DFT results

[r²SCAN+SOC] rhombohedral zirconium tantalum carbide Zr2Ta3C5 in R-3m, no. 166, substitutional O impurity at the C site (O_C) (site 3 of 3), dopant: O, 6.67%: N(E) within ~0.4 eV of E_F = 0.224 states/eV per atom
[PET-OMat-S (machine-learned potential)] rhombohedral rubidium lanthanum sulfide RbLaS2 in R-3m, no. 166, neutral S-site vacancy (V_S), relative to the pure elements, supercell of 28 atoms: formation energy = 4.52 eV
[HSE06] monoclinic indium aluminum nitride In3AlN4 in Pm, no. 6: calculated largest gap near E_F = 1.367 eV, calculated HOMO-LUMO gap = 1.367 eV
[LDA] tetragonal vanadium boride V3B2 in P4/mbm, no. 127 (remark: doubtful: it includes the strain energy of another functional's geometry): ΔH_f = -0.76 eV per atom [observed: formation enthalpy = -72.6 kcal/mol, or -0.63 eV/atom (298 K)]
[HSE06] orthorhombic cadmium mercury oxide Cd3HgO4 in Pmn21, no. 31, (010)-oriented surface, 12.7 Å thick (remark: doubtful: it includes the strain energy of another functional's geometry): γ_surf = 0.66 J m-2
[r2SCAN] Heusler Co2FeGe in Fm-3m, no. 225: N(E) within ~0.4 eV of E_F = 0.270 states/eV per atom, largest on-site spin moment = 3.103 μB
[r2SCAN] chalcopyrite AgAlSe2, substitutional Lu impurity at the Ag site (Lu_Ag), 1 of 8 replaced: calculated largest gap near E_F = 1.704 eV, calculated HOMO-LUMO gap = 0.000 eV [observed: undoped AgAlSe2 (I-42d): band gap = 2.55 eV]
[HSE06] tetragonal intermetallic Mg2Pd in I4/mcm, no. 140, (101)-oriented surface, 10.5 Å thick: calculated band-gap energy = 0.00 eV